Calculated properties

Q: What does r²SCAN give for GeTiO$_4$ (space group Cc) (-1% isotropic strain within the (100) plane)?
A: The cell volume per atom is 20.0 A^3/atom.

Task: estimate the r²SCAN+rVV10 result for Au$_2$Zr (space group I4/mmm).
Answer: cell volume per atom 18.6 A^3/atom

Q: What does LDA give for CaMgZnAl (space group F-43m) (at 4.5 GPa)?
A: The cell volume per atom is 18.3 A^3/atom.

Q: What does SevenNet-0 (machine-learned potential) give for YZn3Sb3 (space group P63/mmc)?
A: The cell volume per atom is 26.9 A^3/atom.

Q: What does rigid-ion Morse (force field) give for rutile SnO$_2$ (uniaxial strain ∥ [110]: -0.8%)?
A: The cell volume per atom is 11.9 A^3/atom.
When unstrained SnO2 (P42/mnm) is measured, the volume is 11.92 Å³/atom (diffraction).

Q: What does optB86b-vdW give for Ir$_2$GeSb (space group Pmc2$_1$)?
A: The cell volume per atom is 17.6 A^3/atom.

Task: estimate the PET-OMAD-S (machine-learned potential) result for BiLiSSe (space group R3m).
Answer: cell volume per atom 22.0 A^3/atom

Task: estimate the SCAN result for AuTa (space group P4/nmm) (2/2 superlattice).
Answer: cell volume per atom 17.0 A^3/atom

Q: What does MACE-MPA-0 (machine-learned potential) give for AlCuV (space group P4/nmm)?
A: The cell volume per atom is 13.5 A^3/atom.

Q: What does PBEsol give for La$_4$Se$_3$SCl$_4$ (space group Pm)?
A: The cell volume per atom is 23.9 A^3/atom.

Task: estimate the HSE06 result for SrHfN2 (space group P4/nmm).
Answer: cell volume per atom 16.7 A^3/atom

Q: What does PBEsol give for PtCo (space group P4/nmm)?
A: The cell volume per atom is 12.9 A^3/atom.
In the lab, PtCo (P4/mmm) shows a volume of 13.34 Å³/atom (diffraction).